{"formula": "CsInTe2", "sg": "C2/c", "case": "r2SCAN+rVV10 optimized structure", "xc": "G0W0 from HSE06", "calculated smallest direct band-gap energy Eg,dir [eV]": 2.94}
{"formula": "SrGeO3", "sg": "Pm-3m", "xc": "HSEsol", "ε_inf": 3.95}
{"formula": "orthorhombic K2SO4", "observed": "shear modulus = 17.4 GPa, Young's modulus = 44.1 GPa, Poisson's ratio = 0.27", "xc": "r2SCAN+D3", "G (polycrystalline average) [GPa]": 20.9, "tensile modulus (isotropic) [GPa]": 52.9, "ν (polycrystalline)": 0.266, "elastic constant C11 [GPa]": 70.5, "elastic constant C12 [GPa]": 25.4, "elastic constant C13 [GPa]": 23.8}
{"formula": "Cs2ZnGe3S8", "sg": "P21/c", "observed": "Cs2ZnGe3S8 (phase not stated): band gap = 3.32 eV", "xc": "rVV10", "remark": "it relaxed far from the starting structure", "calculated band-gap energy [eV]": 1.75}
{"formula": "C54-TiSi2", "observed": "formation enthalpy = -42.9 kcal/mol (298 K)", "xc": "AM05", "ΔHf [eV atom⁻¹]": -0.71}
{"formula": "PbHfO3", "sg": "Pbam", "observed": "static permittivity = 90 (powder)", "xc": "BLYP", "εs": 123.0}
{"formula": "beta-PbO2", "sg": "P42/mnm", "observed": "optical gap = 1.7 eV (β)", "xc": "revTPSS", "calculated band-gap energy [eV]": 0.00}
{"formula": "Ca(OH)2", "sg": "P-3m1", "xc": "r²SCAN", "remark": "the highest polar mode's", "frequency of the q = 0 transverse optical mode [cm⁻¹]": 3804}
{"formula": "BaMnF4", "sg": "Cmc21", "xc": "HSE06+D3", "remark": "in its own antiferromagnetic order", "total magnetic moment per atom [μ_B/atom]": 0.00}
{"formula": "rock-salt EuO", "observed": "a = 5.15 Å (NaCl type)", "xc": "BEEF-vdW", "a [Å]": 5.132}
{"formula": "Pb4FeSb6S14", "sg": "P21/c", "xc": "RPBE", "remark": "it relaxed far from the starting structure", "spin moment of iron [μ_B]": 3.31}
{"formula": "OsGe2", "sg": "C2/m", "xc": "PBE+D3", "atomic volume [Å3/atom]": 15.6}
{"formula": "NaCl-type CsF", "observed": "formation enthalpy = -554.7 kJ/mol, or -2.875 eV/atom (B1, 298.15 K)", "xc": "r2SCAN-L", "ΔHf [eV atom⁻¹]": -2.75}
{"formula": "IrO2", "sg": "P42/mnm", "observed": "a = 4.499, c = 3.146 Å (rutile)", "xc": "SCAN", "a [Å]": 4.479, "c-axis lattice parameter [Å]": 3.156}
{"formula": "Cr5Ge3", "sg": "I4/mcm", "xc": "GGA-PBE", "spin moment of chromium [μ_B]": 1.30}
{"formula": "HfAu", "sg": "P4/nmm", "observed": "a = 3.46 Å (TiCu type (B11))", "xc": "BLYP", "a [Å]": 3.572, "c-axis lattice parameter [Å]": 6.467}